Calculated properties

Calculations on Ni$_{2}$VCr$_{3}$O$_{8}$ (space group Cm) with PBE+U yield a volume of 10.9 Å³/atom.
In the lab, unstrained Na2SiO3 (Cmc21) shows a volume of 12.58 Å³/atom (diffraction). With GGA-PBEsol, we obtain for Na$_{2}$SiO$_{3}$ (sodium metasilicate) (space group Cmc2$_{1}$) ((010) plane strained biaxially by +2.4%) a volume of 13.3 Å³/atom.
Calculations on FeSi-type ruthenium monosilicide (space group P2$_{1}$3) with GGA-PBE yield a volume of 13.3 Å³/atom.
With GGA-PBEsol, we obtain for CdMn$_{2}$ZnTe$_{4}$ (space group Cm) ((001) plane strained biaxially by +1%) a volume of 31.0 Å³/atom.
With r²SCAN+rVV10, we obtain for TaPtSe$_{4}$ (space group P2/m) (1 GPa) a volume of 22.3 Å³/atom.
Calculations on SnSiO$_{4}$ (space group I4$_{1}$/a) with MACE-MPA-0 (machine-learned potential) yield a volume of 10.1 Å³/atom.
With r²SCAN, we obtain for LaMgGe (space group I4$_{1}$md) a volume of 25.9 Å³/atom.
Experiment gives VSe (P63/mmc) a volume of 16.59 Å³/atom (diffraction). Calculations on VSe (space group Cmcm) with WC yield a volume of 17.3 Å³/atom.
With MACE-MPA-0 (machine-learned potential), we obtain for Fe2Co3Pt3 (space group P-4m2) (+1.2% uniaxial strain along [001]) a volume of 13.3 Å³/atom.
In experiments on LiFeAs (P4/nmm), the volume is 14.94 Å³/atom (100 K, diffraction). Calculations on LiFeAs (space group P4/nmm) (spins alternating (001) planes) with GGA-PBE yield a volume of 14.6 Å³/atom.
When SnO2 (P42/mnm) is measured, the volume is 11.97 Å³/atom (diffraction). With GGA-PBEsol, we obtain for rutile tin dioxide a volume of 12.2 Å³/atom.
With GGA-PBEsol, we obtain for Ca2TiCoO6 (space group P4/mmm) a volume of 10.6 Å³/atom.
As measured, Ag3Sb (Pmm2) at ambient pressure has a volume of 18.69 Å³/atom (diffraction). With PET-OMat-S (machine-learned potential), we obtain for Ag3Sb (space group Pm-3m) (at 20 GPa) a volume of 16.7 Å³/atom.
With MACE-MPA-0 (machine-learned potential), we obtain for CeLaZn$_{4}$ (space group Imm2) a volume of 21.9 Å³/atom.
Calculations on W$_{2}$TiSi$_{3}$ (space group Cm) with GGA-PBEsol yield a volume of 14.3 Å³/atom.
Calculations on Fe3Au (space group Pm-3m) with MACE-MPA-0 (machine-learned potential) yield a volume of 13.5 Å³/atom.
Measurements on InSb (F-43m) find a volume of 34.12 Å³/atom (diffraction). With DFT-LDA, we obtain for zinc-blende indium antimonide a volume of 33.2 Å³/atom.
With GGA-PBE, we obtain for Pb$_{6}$SSe$_{2}$Te$_{3}$ (space group C2) ((100) plane strained biaxially by +2.4%) a volume of 33.3 Å³/atom.
Experimentally, unstrained Ni3Fe (Pm-3m) has a volume of 11.14 Å³/atom (diffraction). With DFT-LDA, we obtain for L12 Ni3Fe (space group Pm-3m) (-0.5% uniaxial strain along [001]) a volume of 10.2 Å³/atom.
With vdW-DF, we obtain for PbGe$_{2}$SnTe$_{5}$ (space group P3m1) (1 GPa) a volume of 33.7 Å³/atom.
In experiments on NaIn (Fd-3m), the volume is 24.63 Å³/atom (diffraction). With GGA-PBE, we obtain for NaIn (space group Fd$\bar{3}$m) a volume of 25.7 Å³/atom.
With GGA-PBE, we obtain for ScAl$_{2}$BSb$_{4}$ (space group P3m1) a volume of 28.5 Å³/atom.
When K2Hg3Ge2S8 (C2) is measured, the volume is 25.76 Å³/atom (293 K, diffraction). With r²SCAN+D3(BJ), we obtain for K$_{2}$Hg$_{3}$Ge$_{2}$S$_{8}$ (space group C2) a volume of 25.7 Å³/atom.
With DFT-LDA, we obtain for CdZn$_{3}$SSe$_{3}$ (space group R3m) (+1% uniaxial strain parallel to [1$\bar{1}$00]) a volume of 22.3 Å³/atom.
Calculations on H2TiTeO6 (space group R-3) with r²SCAN yield a volume of 8.4 Å³/atom.
With vdW-DF-cx, we obtain for Au2In5 (space group I4/mmm) (at 8 GPa) a volume of 20.6 Å³/atom.
Experimentally, BaZrO3 (Pm-3m) has a volume of 14.73 Å³/atom (diffraction). Calculations on cubic barium zirconate with RPBE yield a volume of 15.6 Å³/atom.
Calculations on RbAgIn$_{2}$Br$_{8}$ (space group P$\bar{1}$) (1 GPa) with GGA-PBE yield a volume of 31.8 Å³/atom.
When unstrained Al2SiO5 (Pnnm) is measured, the volume is 10.69 Å³/atom (diffraction). With MACE-MPA-0 (machine-learned potential), we obtain for Al$_{2}$SiO$_{5}$ (space group Pnnm) ((001) plane strained biaxially by -0.75%) a volume of 11.0 Å³/atom.
Calculations on WPt (space group Pmma) ((100) plane strained biaxially by -1%) with GGA-PBE yield a volume of 15.3 Å³/atom.
Calculations on YFe$_{3}$ (space group R$\bar{3}$m) (-0.75% uniaxial strain parallel to [0001]) with CHGNet 0.3.0 (machine-learned potential) yield a volume of 15.3 Å³/atom.
Experiment gives unstrained AgO (C2/c) a volume of 13.31 Å³/atom (diffraction). Calculations on AgO (silver(II) oxide) (space group P4$_{2}$/mmc) ((001) plane strained biaxially by -0.8%) with PET-OMAD-S (machine-learned potential) yield a volume of 14.1 Å³/atom.